CdMg3Se2S2 (Pm), 2 + 2 superlattice by TPSS => CBM effective mass 0.21 mₑ
monoclinic YNbO4 (P2/c) by PBEsol => cell volume per atom 12 Å³ per atom; vs observed: YNbO4 (C2/c): volume 12.22 Å³/atom (diffraction)